| compound | symmetry | measured | method | result |
|---|---|---|---|---|
| NaAgAl2S4 | Pc | - | GGA-PBE | formation energy -0.99 eV/atom |
| magnesium aluminum oxide | P2/c | MgAl2O4 (Fd-3m): volume = 9.45 Å³/atom (diffraction) | r2SCAN meta-GGA | cell volume per atom 9.5 Å³/atom |